[HSE06] trigonal TiSi₃C₄ [P3m1, No. 156]: calculated bandgap energy = 1.65 eV
[HSE06+D3(BJ)] trigonal ZrHf₂S₄Se₂ [P3m1, No. 156]: volume per atom = 22.1 Å³/atom
[PBEsol] rhombohedral V₂CSn [R3̄m, No. 166]: calculated bandgap energy = 0.00 eV
[PBEsol+SOC] tetragonal PdSrSi₃ [I4mm, No. 107]: DOS near E_F (about ±0.2 eV) = 0.324 states/eV per atom
[r²SCAN] tetragonal Cu₂LiY₃ [P4/mmm, No. 123], constrained to the Y₃PdCu₂ lattice: ρ_ph(300 K) in the ab plane = 22.87 μΩ cm, phonon-limited electrical resistivity ρ_c at 300 K = 37.32 μΩ cm, EPC constant λ = 0.411, 300 K electron mean free path = 5.297 nm
[PBEsol] cubic BiK₂Cs [Fm3̄m, No. 225] (remark: without LO-TO splitting): highest phonon wavenumber at q = 0 (without LO–TO splitting) = 105 cm-1
[PET-MAD-S 1.6 (machine-learned potential)] monoclinic InAgTe₂O₈ [C2/m, No. 12], biaxially strained by -1.5% in the (001) plane: lowest optical-branch frequency at the BZ center (negative for an imaginary mode) = 59.15 cm-1
[r²SCAN] monoclinic Al₂GaN₃ [Cc, No. 9] (remark: without LO-TO splitting): highest phonon wavenumber at q = 0 (without LO–TO splitting) = 733 cm-1
[PBEsol] tetragonal Ga₃Co₄Ge [P4/mmm, No. 123], under uniaxial strain of -0.5% in the [110] direction (remark: without LO-TO splitting): highest phonon wavenumber at q = 0 (without LO–TO splitting) = 246 cm-1
[PET-MAD-S 1.6 (machine-learned potential)] rhombohedral CsBrCl₂ [R3̄m, No. 166]: volume per atom = 33.5 Å³/atom
[HSE06] tetragonal VNbF₆ [I4/mmm, No. 139], biaxially strained by +1.5% in the (001) plane: net spin moment = 0.00 μB per atom
[HSE06] Zr2Co2NiIr [C2/m]: DOS near E_F (about ±0.2 eV) = 0.794 states/eV per atom
[r2SCAN+SOC] orthorhombic AuPd₃ [Cmmm, No. 65] (remark: doubtful): mean Fermi velocity ⟨v_F⟩ = 2.786 10⁵ m/s
[r²SCAN] orthorhombic Zn₃CdS₂Se₂ [Amm2, No. 38]: CBM effective mass = 0.15 m0
[r²SCAN] rhombohedral Au₂PdBa [R3̄m, No. 166] (remark: doubtful): resistivity ρ at 300 K = 25.5 μΩ cm
[PBEsol+D3] LiHgSeI [R3m]: volume per atom = 28.8 Å³/atom
[HSE06] orthorhombic ZnAu₂SiS₄ [Pmn2₁, No. 31], biaxially strained by -1.2% in the (001) plane (remark: doubtful: two programs disagree under PBEsol): longest S bond length in the first coordination shell = 2.533 Å
[SCAN+rVV10] monoclinic Ca₂Ba₂Li₄Sb₃As [Cm, No. 8] (remark: doubtful: it includes the strain energy of another functional's geometry): formation energy from the elements = -1.08 eV/atom
[PET-MAD-S 1.6 (machine-learned potential)] tetragonal B₃N₂P [I4̄m2, No. 119]: elastic tensor component C44 = 301.5 GPa, Poisson's ratio from the Hill-averaged bulk and shear moduli = 0.174, theoretical Vickers hardness (H_v, empirical model) = 31.66 GPa, speed of sound (longitudinal, polycrystalline) = 12.62 km/s, aggregate shear-wave velocity V_S = 7.928 km/s, Debye temperature from elastic wave velocities = 1323 K
[MACE-MPA-0 (machine-learned potential)] hawleyite (CdS): volume per atom = 26.3 Å³/atom [expt.: volume 24.81 Å³/atom (diffraction)]
[LAK] BaCaS2 [R-3m], +1.6% biaxial strain in the (0001) plane: strain-induced change in total energy = 4.044 meV atom⁻¹, direction-averaged in-plane stress σ_ip (positive for tension) = 1.423 GPa
[r²SCAN] orthorhombic InCs₂As [Amm2, No. 38]: hole effective mass (harmonic mean over directions) = 1.372 m0
[PBEsol] tetragonal Pt₂SrAs₂ [I4/mmm, No. 139] (remark: doubtful): c-axis Drude plasma frequency = 3.606 eV
[PET-MAD-S 1.6 (machine-learned potential)] tetragonal AlGa₄N₅ [I4̄m2, No. 119]: volume per atom = 11.2 Å³/atom